{"compound": "ordered Ba₀.₅Sr₀.₅S₀.₂₅Se₀.₇₅", "space_group": "Pmmm, No. 47", "method": "r2SCAN+D3(BJ)-ATM", "formation energy per atom [eV atom⁻¹]": -2.4}
{"compound": "Ga₂Mg₃Rh", "space_group": "Immm, No. 71", "system": "+2% axial strain in the [100] direction", "method": "HSEsol", "remark": "doubtful: it relaxed to a cell whose proportions differ from the given one's by over 8%", "cell volume per atom [Å³ per atom]": 18}
{"compound": "ordered Cd₀.₂Zn₀.₈S₀.₄Te₀.₆", "space_group": "R3m, No. 160", "system": "under biaxial strain of +0.8% in the (101̄0) plane", "method": "MACE-MPA-0+D3(BJ) (machine-learned potential)", "remark": "without LO-TO splitting", "maximum zone-center phonon frequency (no LO-TO splitting) [cm-1]": 293}
{"compound": "BAl4As4Sb", "space_group": "I-4m2", "method": "WC", "calculated band gap [eV]": 0.3}
{"compound": "ordered InSe₀.₅S₀.₅", "space_group": "Cm, No. 8", "system": "-2% axial strain in the [010] direction", "method": "PBEsol on HSE06 bands with spin–orbit coupling", "300 K electron mobility averaged over x, y and z [cm2/V·s]": 154.4, "μe along the stress axis at 300 K [cm2/V·s]": 113.1, "average electron mobility perpendicular to the stress at 300 K [cm2/V·s]": 175.1, "orientation-averaged mobility of holes at 300 K [cm2/V·s]": 95.20, "μp (∥ stress, 300 K) [cm2/V·s]": 76.11, "mean transverse hole mobility μh (⊥ loading axis, T = 300 K) [cm2/V·s]": 104.7}
{"compound": "KRbTl2O2", "space_group": "Cm", "system": "-2.4% biaxial strain in the (010) plane", "method": "DFT-r2SCAN", "low-frequency dielectric constant": 10}
{"compound": "ordered SrSn₂Sb₀.₅As₁.₅", "space_group": "Cm, No. 8", "method": "DFT-HSE06", "formation energy per atom [eV atom⁻¹]": -0.5}
{"compound": "Hf2MoPd", "space_group": "P4/mmm", "method": "HISS", "lowest zone-center optical phonon frequency (negative if imaginary) [cm-1]": 56.80}
{"compound": "alpha-MgCl2", "space_group": "R-3m", "system": "+1.8% shear strain between [1-100] and [11-20]", "method": "r2SCAN+D3(BJ)", "lowest zone-center optical phonon frequency (negative if imaginary) [cm-1]": 160.1}
{"compound": "O₆TiV₃", "space_group": "R3, No. 146", "method": "TASK", "magnetic moment per atom [μ_B/atom]": 0.7}
{"compound": "N₃Ti₄", "space_group": "Cmmm, No. 65", "method": "optB88-vdW", "density of states within about 0.2 eV of the Fermi energy [states/eV per atom]": 0.536}
{"compound": "MgSeTe₂Zn₂", "space_group": "Imm2, No. 44", "method": "DFT (LDA)", "calculated band gap [eV]": 1.3}
{"compound": "AgAuBr₆", "space_group": "R3̄, No. 148", "method": "DFT-HSE06", "calculated band gap [eV]": 1.0}
{"compound": "Mo₅VW₂", "space_group": "I4/mmm, No. 139", "method": "PET-OMat-S (machine-learned potential)", "isotropic shear modulus μ (Hill approximation) [GPa]": 114.5, "E_VRH [GPa]": 298.7, "stiffness matrix element C11 [GPa]": 401.8, "stiffness matrix element C12 [GPa]": 201.3, "stiffness matrix element C13 [GPa]": 159.4, "stiffness matrix element C33 [GPa]": 446.3}
{"compound": "BaI₆K₂Sn", "space_group": "R3, No. 146", "method": "DFT-r2SCAN", "average electron effective mass [m_0]": 0.90}
{"compound": "Ge₆PdPtSr₂", "space_group": "Amm2, No. 38", "method": "DFT-HSE06", "cell volume per atom [Å³ per atom]": 21}
{"compound": "MgZnZr", "space_group": "P4/nmm, No. 129", "method": "BEEF-vdW", "lowest zone-center optical phonon frequency (negative if imaginary) [cm-1]": 67.61}
{"compound": "InAlPAs", "space_group": "R3m", "system": "at 2 GPa", "method": "LMBJ", "calculated direct band gap [eV]": 2.214}
{"compound": "Na3La2AcTe6", "space_group": "C2/m", "method": "DFT-PBEsol", "low-frequency dielectric constant": 15}
{"compound": "Se₆TaTiZr", "space_group": "P3m1, No. 156", "system": "under biaxial strain of +0.75% in the (0001) plane", "method": "rVV10", "lowest zone-center optical phonon frequency (negative if imaginary) [cm-1]": 21.38}
{"compound": "BaCdLa₂", "space_group": "P4mm, No. 99", "method": "optPBE-vdW", "density of states within about 0.2 eV of the Fermi energy [states/eV per atom]": 1.364}
{"compound": "GaSSb₃Te₅", "space_group": "R3m, No. 160", "system": "at a pressure of 1 GPa", "method": "rVV10", "lowest zone-center optical phonon frequency (negative if imaginary) [cm-1]": 20.72}
{"compound": "B₂NP", "space_group": "Pmn2₁, No. 31", "method": "OFR2", "average electron effective mass [m_0]": 0.64}
{"compound": "ordered In₀.₅Ga₀.₂₅Al₀.₂₅Sb₀.₂₅As₀.₅P₀.₂₅", "space_group": "Cm, No. 8", "method": "DFT-r2SCAN", "harmonic mean of the directional hole effective masses [m_0]": 0.110, "maximum zone-centre vibrational frequency of the computational cell [cm-1]": 356.2, "enthalpy of mixing ΔH_mix from the Cm end members In₂GaAlAs₃P and In₂GaAlSb₃P [meV/atom]": 21.82}
{"compound": "ordered Ge₀.₇₅Sn₀.₂₅", "space_group": "P3m1, No. 156", "method": "DFT-PBEsol", "cell volume per atom [Å³ per atom]": 26}
{"compound": "Ta2W2MoN5", "space_group": "P3m1", "method": "MS-PBEl", "cell volume per atom [Å³ per atom]": 10}
{"compound": "HfSe", "space_group": "P6₃/mmc, No. 194", "method": "DFT-r2SCAN", "density of states within about 0.2 eV of the Fermi energy [states/eV per atom]": 0.270, "mean carrier speed at the Fermi energy [10⁵ m/s]": 5.560}
{"compound": "HfO2", "space_group": "C2/m", "method": "AM05", "remark": "without LO-TO splitting", "maximum zone-center phonon frequency (no LO-TO splitting) [cm-1]": 790, "observed": "HfO2 (P21/c): highest zone-centre phonon = 773 cm⁻¹ (Raman scattering)"}
{"compound": "ordered Mg₀.₅Cd₀.₅S₀.₂₅Se₀.₇₅", "space_group": "P3m1, No. 156", "method": "DFT-PBEsol", "formation energy per atom [eV atom⁻¹]": -0.9}
{"compound": "Ag₃In₂ScTe₆", "space_group": "C2, No. 5", "method": "DFT (LDA)", "calculated band gap [eV]": 0.5}
{"compound": "BCd", "space_group": "R3̄m, No. 166", "method": "BEEF-vdW", "remark": "doubtful: it relaxed to a cell whose proportions differ from the given one's by over 8%", "cell volume per atom [Å³ per atom]": 15}
{"compound": "F₆FeMn", "space_group": "R3̄, No. 148", "method": "DFT-HSE06", "remark": "not the ground state", "magnetic moment per atom [μ_B/atom]": 1.1}